## ordered In₀.₇₅Al₀.₂₅P (P4̄3m), biaxial ε_∥ = -1.2%, (001) plane
DFT (r2SCAN) results
static dielectric constant κ: 11.6

## LuYSi₂O₇ (C2)
DFT (PBEsol) results
static dielectric constant κ: 9.1

## AlGaIn₂O₆ (R3)
DFT (PBE) results
static dielectric constant κ: 14.9

## Al₂Ga₂P₃As (Amm2), [001], [010] shear strain component = +3.6%
DFT (PBEsol) results
remark: doubtful
static dielectric constant κ: 12.1

## ZnMg₂O₃ (P3̄m1)
r2SCAN+D4 results
static dielectric constant κ: 13.2

## zinc blende AlP (F4̄3m), biaxial ε_∥ = +0.75%, (001) plane
RPBE results
static dielectric constant κ: 10.4
measured: unstrained AlP (zincblende, F-43m): static permittivity 9.8 (298 K)

## HfSiO₄ (Cmmm)
DFT (PBEsol) results
static dielectric constant κ: 21.8
measured: HfSiO4 (I41/amd): static permittivity 9.71 (powder, LCR meter at 1 MHz)

## LiGe₂N₃ (Cmc2₁)
DFT (PBEsol) results
static dielectric constant κ: 9.6

## ScY2AlN4 (P-42m)
DFT (PBE) results
remark: doubtful
static dielectric constant κ: 12.9

## Na₃Cl₂Br (I4/mmm), (110) biaxial strain, ε_∥ = +3%, ε_⊥ = 0
DFT (PBEsol) results
static dielectric constant κ: 7.9

## SnSi₂C₃ (P3m1)
DFT (PBE) results
static dielectric constant κ: 11.6

## ZrO₂ (C2/m)
DFT (PBEsol) results
static dielectric constant κ: 15.2
measured: ZrO2 (phase not stated): static permittivity 25 (approximate value)

## SnGe4SiN8 (R3m)
DFT (PBEsol) results
static dielectric constant κ: 15.8

## WMoSe2Te2 (P3m1), +0.75% biaxial strain in the (0001) plane
PBE+D3(BJ) results
remark: doubtful
static dielectric constant κ: 16.7

## ordered AlAs₀.₅P₀.₅ (R3m), biaxial ε_∥ = +1%, (112̄0) plane
DFT (PBEsol) results
static dielectric constant κ: 11.1

## Na₂HCl (R3̄m), biaxial ε_∥ = -1.6%, (0001) plane
DFT (PBEsol) results
static dielectric constant κ: 8.3

## InAlPAs (P3m1), -1% biaxial strain in the (0001) plane
DFT (PBEsol) results
remark: doubtful
static dielectric constant κ: 12.4

## ordered Mg₀.₅Zn₀.₅O (R3̄m)
DFT (r2SCAN) results
static dielectric constant κ: 15.7

## ordered Ga₀.₅Al₀.₅P (P4̄m2)
DFT (PBEsol) results
static dielectric constant κ: 11.6

## GaB₂N₃ (Imm2), (001) biaxial strain, ε_∥ = +1.6%, ε_⊥ = 0
DFT (PBEsol) results
static dielectric constant κ: 9.6

## cubic perovskite CaCsF₃
DFT (LDA) results
static dielectric constant κ: 9.1

## LaAlO3 (I4/mcm)
DFT (PBE) results
static dielectric constant κ: 29.6
measured: LaAlO3 (perovskite, R-3c): static permittivity 23.4 (at microwave frequency)

## zinc blende ZnS (F4̄3m), under an applied pressure of 6 GPa
DFT (PBEsol) results
static dielectric constant κ: 8.3
measured: ZnS (F-43m) at ambient pressure: static permittivity 8.9 (300 K, oscillator fit to infrared reflectivity)

## BeBrCl (Ima2)
PBE+D3(BJ) results
static dielectric constant κ: 3.8

## hexagonal La₂O₂S
DFT (PBE) results
static dielectric constant κ: 17.4

## SnZrBa₂O₆ (Fm3̄m), [001], [110] shear strain component = +3.6%
DFT (r2SCAN) results
static dielectric constant κ: 24.5

## TiZr₂HfO₈ (Cmmm), biaxial ε_∥ = -1%, (001) plane
DFT (PBE) results
static dielectric constant κ: 90.2

## NaAgBr₂ (R3̄m), at the lattice parameters of AgNaCl₂
DFT (PBEsol) results
static dielectric constant κ: 7.0

## GaN
DFT (LDA) results
static dielectric constant κ: 9.9
measured: static permittivity 9 (hexagonal, 298 K)

## delafossite AgLuO₂
DFT (PBEsol) results
static dielectric constant κ: 11.0

## LuLaO₃ (P3m1), biaxial ε_∥ = -0.75%, (0001) plane
DFT (PBEsol) results
static dielectric constant κ: 20.7
measured: unstrained LuLaO3 (perovskite, Pnma): static permittivity 22 (single crystal)

## AlN, biaxial ε_∥ = +1.5%, (0001) plane
DFT (PBEsol) results
static dielectric constant κ: 9.0
measured: unstrained AlN (P63mc): static permittivity 8.9